First-principles data

orthorhombic lithium titanium oxide Li2TiO3 (space group Cmc21), temperature: 300
functional: Boltzmann equation in PET-MAD, on a structure that the potential relaxed and DFT didn't
mean phonon thermal conductivity κ_ph at 300 K from the Peierls-Boltzmann equation with a learned interatomic potential: 12.48 W/(m K)
lattice contribution to the thermal conductivity at 300 K, maximum over all directions (Boltzmann transport, machine-learnt potential): 16.60 W/(m K)
min. principal κ_L (300 K, BTE, MLIP): 9.39 W/(m K)
κ_L anisotropy (max/min) at 300 K from the phonon BTE with an ML potential: 1.77
mean lattice contribution to the thermal conductivity at 300 K with all elements monoisotopic (Boltzmann equation, machine-learnt potential): 12.65 W/(m K)
average phonon linewidth as a percentage of frequency at 300 K from a BTE calculation with a machine learning potential (MLP): 1.4 %
measured: Li2TiO3 (C2/c): thermal conductivity = 3 W/(m K) (polycrystal, 300 K, laser flash diffusivity and heat capacity)

rhombohedral Li4MgSeS2 (space group R3m), temperature: 300, bands: hse06, carriers: holes, doping: 19
functional: strained cells' levels (r2SCAN, without spin-orbit coupling)
hole deformation potential Ξ_h: 2.9 eV

rhombohedral calcium magnesium tin oxide CaMgSn2O6 (space group R3)
functional: r2SCAN
average volume per atom: 12.0 Å^3/atom

rhombohedral K4BaBi2 intermetallic (space group R-3m)
functional: HSE06
theoretical energy band gap: 0.69 eV

triclinic NbS2F2 (space group P-1)
functional: r2SCAN+rVV10
calculated density: 3.91 g/cm^3
energy relative to competing phases: 14 meV/atom
cohesive energy (E_coh): 5.01 eV/atom

cubic sodium lead oxide Na2Pb2O3 (space group I213)
functional: r2SCAN
electron band mass: 0.39 m0

rhombohedral CdCN2 (space group R3m)
functional: GW (G₀W₀@r2SCAN)
theoretical energy band gap: 3.69 eV

Hg5Sn2F12 (space group P-1)
functional: r2SCAN+rVV10
average volume per atom: 16.6 Å^3/atom

tetragonal calcium iron oxide CaFeO2 (space group P-4m2)
functional: r2SCAN+rVV10
net magnetic moment μ: 0.00 μB/atom

cubic BaPtBi intermetallic (space group P213), wavelength: 633, thickness: 10
functional: PBEsol
lowest of the three principal plasma energies: 1.18 eV
spectral reflectance at 633 nm: 40 %
quasi-static Q_LSPR (−ε_1/ε_2) at 633 nm: 0.00
L*: 70
redness (a*): 3
color coordinate b*: 1

tetragonal LaRuSiH (space group P4/nmm)
functional: r2SCAN
calculated density: 6.55 g/cm^3
energy relative to competing phases: 7 meV/atom
cohesive energy (E_coh): 5.17 eV/atom
density of states at the Fermi level: 0.29 per eV per atom

tetragonal Ce2SbON (space group I-4m2)
functional: r2SCAN
E_f: -2.23 eV/atom